| formula | space group | case | method | remark | result | measured |
|---|---|---|---|---|---|---|
| V2Tl | I4/mmm | - | HSE06 | - | computed band gap 0.00 eV | - |
| Zn2AlBiO6 | R3 | (11-20)-plane biaxial strain: -2% | PBEsol | without LO-TO splitting | top optical phonon 631 cm-1 | - |
| Au2CdSiTe4 | I-42m | - | LDA | - | volume 29.6 Å³/atom | - |
| VPt | P4/mmm | - | LDA | - | volume 13.5 Å³/atom | volume = 14.08 Å³/atom (diffraction) |
| CaAl3Ge | Cm | - | PET-OMat-S (machine-learned potential) | doubtful; without LO-TO splitting | top optical phonon 363 cm-1 | - |
| Rb2SrCd2O4 | C2/m | - | PBEsol | without LO-TO splitting | top optical phonon 488 cm-1 | - |
| VGe | P213 | on the lattice of RuGe | r2SCAN | - | lowest optical phonon at the zone centre (negative if imaginary) 121.1 cm⁻¹ | - |
| ordered BaSr0.5Ca0.5BiBr | R3m | - | r²SCAN+D4 | - | highest zone-centre vibration of the computed cell 153.3 cm⁻¹; energy of mixing from BaCaBiBr and BaSrBiBr in the R-3m structure 6.546 meV/atom | - |
| Pb2Ge3 | R-3m | - | PBEsol | - | density of states within about 0.2 eV of the Fermi level 0.302 states/eV per atom | - |
| ZnCo3Ge2 | P6/mmm | - | PBEsol | - | lowest optical phonon at the zone centre (negative if imaginary) 84.56 cm⁻¹ | - |
| Ta2Ti3CN4 | P3m1 | - | r2SCAN | - | volume 10.4 Å³/atom | - |
| Sr2PdH4 | I4/mmm | - | r2SCAN | - | computed band gap 1.08 eV | - |
| Rb2ZrCl2I4 | C2/m | (001)-plane biaxial strain: +0.5% | HSE06 | - | volume 40.6 Å³/atom | - |
| Sr2Cu2PAs | P-6m2 | - | PBEsol | - | energy of formation -0.83 eV/atom | - |
| SrMg2Bi2 | I4/mmm | -2% biaxial strain in the (001) plane | PBEsol+D3 | - | volume 29.1 Å³/atom | - |
| β1-Cu3Al | - | - | PBEsol | - | volume 12.0 Å³/atom | - |
| ordered KSnTe0.5Se2.5 | P1 | - | GW (G₀W₀@PBE) | - | computed band gap 2.07 eV | - |
| ScIrCoGa | F-43m | - | PBEsol | - | phonon-limited resistivity at 300 K 9.2 μΩ cm | - |
| ordered Hg0.25Zn0.75S0.75Te0.25 | P3m1 | - | GW (G₀W₀@HSE06) | - | computed smallest direct gap 1.078 eV | - |
| scheelite-type SrMoO4 | - | (100)-plane biaxial strain: +1.5% | HSE06 | - | computed smallest direct gap 5.205 eV | - |
| HfSn4S6Se4 | P3m1 | +1.5% biaxial strain in the (0001) plane, other dimensions held | DSH | - | computed band gap 1.39 eV | - |
| Nb5Ir | Cmmm | - | HSE06 | - | energy of formation -0.31 eV/atom | - |
| ZrSe3 | P21/m | - | GFN1-xTB (tight binding) | without LO-TO splitting | top optical phonon 247 cm-1 | highest zone-centre phonon = 300 cm⁻¹ (monoclinic quasi-1D ZrSe3, Raman scattering) |
| Zn2AsBr | P-4m2 | - | PET-OMAD-S (machine-learned potential) | without LO-TO splitting | top optical phonon 292 cm-1 | - |